Calculated properties

| Formula | Space group | Case | Method | Remark | Result | measured |
|---|---|---|---|---|---|---|
| ordered Hf0.5Zr0.5Cl2 | Pm, monoclinic | - | PET-OMat-S+D3(BJ) (machine-learned potential) | - | volume 20.8 Å³/atom | - |
| SnSSe | P2_1/m, monoclinic | - | GW (G0W0 from r2SCAN) | - | theoretical band gap 1.65 eV | SnSSe (alloy, P-3m1): band gap = 1.59 eV (nanostructure, diffuse reflectance) |
| CaCoMnGe2 | I-4m2, tetragonal | - | mBEEF | doubtful: the run may have ended in a false, metastable or unconverged electronic or spin state | largest spin moment on one atom 3.539 μB | - |
| Co4Hf3V | Im-3m, cubic | - | TPSS | doubtful: it includes the strain energy of another functional's geometry | energy of mixing from CoV and CoHf in the Pm-3m structure 35.05 meV/atom | - |
| Cu3Ir4Si2 | P-3m1, trigonal | - | r2SCAN+SOC | - | density of states within about 0.2 eV of the Fermi level 0.503 states/eV per atom | - |
| ordered ZnS0.25Se0.75 | P3m1, trigonal | biaxially strained by -1% in the (0001) plane | r2SCAN | without LO-TO splitting | top optical phonon 319 cm-1 | - |
| Ba2Sr3LaCa6 | I4mm, tetragonal | - | r2SCAN | - | density 2.586 g/cm³; mean distance to the nearest neighbour 3.938 Å; lattice constant a 6.363 Å; lattice constant c 29.08 Å; mean distance from Sr to its 14 nearest neighbours 4.235 Å; mean distance from La to its 14 nearest neighbours 4.140 Å | - |
| YNi4Ga | Cmmm, orthorhombic | - | r2SCAN | - | phonon-limited resistivity at 300 K 13.4 μΩ cm | - |
| Mg2TaCu | I4/mmm | - | PBEsol | - | density of states within about 0.2 eV of the Fermi level 0.564 states/eV per atom; shear modulus (Hill average) 52.65 GPa; Young's modulus (Hill average) 132.7 GPa; elastic constant C11 150.6 GPa; elastic constant C12 55.07 GPa; elastic constant C13 73.28 GPa | - |
| CdGeN2 | I-42d, tetragonal | - | PBEsol+D3(BJ) | - | energy of formation -0.15 eV/atom | - |
| Na3AuO | Pm-3m, cubic | - | SevenNet-0 (machine-learned potential) | - | bulk modulus 33 GPa | - |
| PtMn | P4/mmm, tetragonal | +1.6% [001] uniaxial strain | PBEsol+DMFT | - | largest lasting moment of a d shell in the paramagnet 3.927 μB; largest instantaneous moment of a d shell 4.032 μB | - |
| HgMnPd | P4/nmm, tetragonal | - | PBEsol | not the ground state | elastic constant C44 -29.14 GPa; largest spin moment on one atom 2.837 μB | - |
| cubic Ca2Ge | - | biaxially strained by -0.75% in the (001) plane | LC-ωPBE | - | theoretical smallest direct gap 5.035 eV | - |
| Sc3RuAl3Sn2 | P-62m, hexagonal | - | r2SCAN | doubtful | resistivity from phonons at 300 K (in the basal plane) 76.20 μΩ cm; resistivity from phonons at 300 K (along c) 70.59 μΩ cm; electron-phonon coupling constant λ 0.215; electrons' mean free path at 300 K 7.478 nm | - |
| Sr2LuPO6 | Fm-3m, cubic | initial structure: R-3 | TPSS | - | energy relative to the Fm-3m structure 0.00 meV/atom | - |
| CaCdO2 | Pnma, orthorhombic | - | LDA | doubtful: the cell is unstable against strain in DFT | bulk modulus 132 GPa | - |
| AgErTe2 | R-3m | - | MACE-MPA-0 (machine-learned potential) | - | bulk modulus 44 GPa | - |
| KLaCs2I6 | R3 | on the lattice of KLaTl2I6 | GW (G0W0 from r2SCAN) | - | theoretical smallest direct gap 5.984 eV | - |
| ScAgSnS3 | Cmc2_1, orthorhombic | - | HSE06 | - | density 4.405 g/cm³; mean distance to the nearest neighbour 2.496 Å; lattice constant a 3.748 Å; lattice constant b 14.48 Å; lattice constant c 10.21 Å; mean distance from Ag to its 4 nearest neighbours 2.749 Å | - |
| Ba2N2H | C2/c, monoclinic | - | LDA | doubtful: it includes the strain energy of another functional's geometry | energy of formation -0.85 eV/atom | - |
| CuGaAl | F-43m, cubic | - | mBEEF | - | energy of formation -0.21 eV/atom | - |
| Sr3Be3SbAs2H3 | R3, rhombohedral | - | HSE06 | - | hole mass (harmonic mean over directions) 0.721 m_e; energy of mixing from SrBeAsH and SrBeSbH in the P3m1 structure 8.506 meV/atom | - |
| SnMoS4 | Cm, monoclinic | - | r2SCAN+rVV10+SOC | - | energy of formation -0.48 eV/atom | - |